Calculated properties

compound  symmetry  functional  result  measured
SbPS4  I-4  optB88-vdW  calculated bandgap energy 0.46 eV  -
hexagonal V2CN  P-6m2  DFT (PBEsol)  electronic density of states near the Fermi level (within about 0.2 eV) 0.545 states/eV per atom; avg. Fermi velocity vF 4.194 10⁵ m/s; G_VRH 107.0 GPa; polycrystalline Young's modulus (Hill) 284.0 GPa; Drude ħω_p (rms average over x, y and z) 5.214 eV; bare in-plane plasma frequency ωp,ab 3.827 eV  -
cubic lithium zinc nitride  F-43m  DFT-LDA  atomic volume 9.2 Å^3/atom  volume 9.67 Å³/atom (diffraction)
tetragonal Nb3CN2  I4/mmm  rev-vdW-DF2  electronic density of states near the Fermi level (within about 0.2 eV) 0.458 states/eV per atom  -